First-principles data

NaLiGa2Te4 in I-4 by DFT-PBEsol -> theoretical energy band gap 1.63 eV
boron nitride in No. 187, two-dimensional crystal, 1L by DFT (LDA) -> theoretical energy band gap 4.54 eV; vs expt.: BN (P-6m2): optical gap = 5.83 eV (film, 1 layer, UV-vis absorption)
marcasite-type nickel diantimonide, (010) facet, d$_{slab}$ = 9.6 Å by DFT (r2SCAN) -> theoretical energy band gap 0.00 eV
wurtzite SiGe in P63mc, (11-20) surface, 7.8 Å film, hydrogen-capped by DFT (r2SCAN) -> theoretical energy band gap 1.97 eV; vs expt.: Si0.5Ge0.5 (alloy, amorphous): optical gap = 1.43 eV (film, hydrogenated a-Si,Ge:H, about 50 at.% Ge, magnetron sputtered, Tauc plot)
TiWRu$_{2}$ in No. 123, (110) facet, d$_{slab}$ = 12.5 Å by DFT (LDA) -> theoretical energy band gap 0.00 eV
Hf3Mo2WN6 in P-62m by DFT (r2SCAN) -> theoretical energy band gap 0.00 eV
diantimony triselenide in No. 62, two-dimensional crystal, 1L by PBE0@PBE -> theoretical energy band gap 1.99 eV; vs expt.: bulk Sb2Se3 (orthorhombic, Pnma): band gap = 1.2 eV (0 K, approximate)
β-gallium mononitride, (110) facet, d$_{slab}$ = 9.7 Å by PBE+D3(BJ) -> theoretical energy band gap 1.43 eV; vs expt.: bulk GaN (zincblende, F-43m): band gap = 3.3 eV (0 K, direct)
AlCu in No. 187, (11$\bar{2}$0) facet, d$_{slab}$ = 7.0 Å by DFT-PBEsol -> theoretical energy band gap 0.00 eV; vs expt.: bulk AlCu (C2/m): band gap = 0 eV (metallic, no gap)
MgGeN2 in R-3m by HSE06@PBE -> theoretical energy band gap 3.60 eV; vs expt.: MgGeN2 (Pna21): band gap = 4.28 eV (film, optical transmittance)
CdMnCl$_{4}$, two-dimensional crystal by DFT-PBE -> theoretical energy band gap 1.94 eV
SnPtTe$_{4}$, thin film exposing the (110) face, ~11 Å thick ({100} of the parent cubic lattice), outermost Pt replaced by Ti by hybrid DFT (HSE06) -> theoretical energy band gap 0.86 eV
CsLi2Cl3 in Cmcm, (110) surface, 7.3 Å film by MS2 -> theoretical energy band gap 6.07 eV
Sn$_{2}$GeSSe$_{5}$ in No. 8, two-dimensional crystal, 3 layers thick by PBEsol+D3(BJ) -> theoretical energy band gap 0.39 eV
lanthanum orthoantimonate in No. 60, (010) facet, d$_{slab}$ = 6.5 Å by HSE06@PBE -> theoretical energy band gap 4.39 eV
GeBi$_{2}$S$_{2}$Te$_{2}$ in No. 160 by r²SCAN+rVV10 -> theoretical energy band gap 0.96 eV
SiSSe in No. 156, two-dimensional crystal, 1L by DFT (LDA) -> theoretical energy band gap 0.53 eV
CV$_{2}$, thin film exposing the (10$\bar{1}$0) face, thickness ~10 Å, W replacing the outermost V atoms by DFT-PBE -> theoretical energy band gap 0.00 eV
sodium hexafluorobismuthate in No. 225, (001) facet, d$_{slab}$ = 4.3 Å by DFT-PBEsol -> theoretical energy band gap 3.22 eV
dhcp Al in P63/mmc, (10-11) surface, 7.8 Å film by DFT-PBE -> theoretical energy band gap 0.00 eV; vs expt.: bulk Al (phase not stated): band gap = 0 eV (a metal, no gap)
Al2InGaO6 in R3 by HSE06@PBE -> theoretical energy band gap 4.48 eV
Hf$_{2}$PbSi in No. 31, (100) facet, d$_{slab}$ = 4.0 Å by hybrid DFT (HSE06) -> theoretical energy band gap 0.00 eV
ZnCdTe$_{2}$ in No. 115 by B3LYP -> theoretical energy band gap 1.91 eV
ordered GeS<sub>0.25</sub>Te<sub>0.25</sub>Se<sub>0.5</sub> in Pm by rVV10 -> theoretical energy band gap 0.74 eV